Computed values

compound, symmetry, system, functional, result, measured
monoclinic As₃N₅, "C2/c, monoclinic", P = 20 GPa, HSE06, computed minimum vertical band gap 3.021 eV; hole effective mass (harmonic mean over directions) 1.000 m_e, -
cubic ZnNiC₆N₆, "Fm-3m, cubic", -, WC, computed minimum vertical band gap 3.468 eV, -
monoclinic ScAgV₂O₇ (scandium silver vanadium oxide), "C2, monoclinic", -, HSE06, computed minimum vertical band gap 3.706 eV, -
orthorhombic BaCa₃Te₄ (barium calcium telluride), "Cmmm, orthorhombic", -, BLYP, computed minimum vertical band gap 1.961 eV, -
alpha-tin monosulfide, "Pnma, orthorhombic", ε_biax = -1.6% in the (001) plane, r2SCAN, computed minimum vertical band gap 1.426 eV, "unstrained SnS (orthorhombic, Pnma): smallest direct gap 1.3 eV (bulk)"
trigonal SiGeC₂, "P3m1, trigonal", P = 8 GPa, mBJ, computed minimum vertical band gap 4.188 eV, -
triclinic silver dimolybdate, -, -, PBE0-1/3, computed minimum vertical band gap 5.157 eV, smallest direct gap 2.71 eV (diffuse reflectance)
monoclinic Cd₃AsCl₃, "Pm, monoclinic", -, DD-RSH-CAM, computed minimum vertical band gap 2.434 eV, -
tetragonal RbMg₄Sb₃ (rubidium magnesium antimonide), "P4/mmm, tetragonal", "under uniaxial strain of +1% in the [001] direction, other dimensions fixed", r2SCAN, computed minimum vertical band gap 1.555 eV, -
tetragonal Al₂In₄Sb₃As₃, "P-4m2, tetragonal", ε_biax = -2.4% in the (001) plane, M08-HX, computed minimum vertical band gap 2.803 eV; median optical transition energy E_med 6.641 eV, -
monoclinic BiNa₂SbO₄, "C2, monoclinic", -, GW (G0W0@HSE06), computed minimum vertical band gap 2.590 eV, -
monoclinic KFeSe₂ (potassium iron selenide), "C2/c, monoclinic", ε_biax = -1.5% in the (001) plane, r2SCAN, computed minimum vertical band gap 1.192 eV, -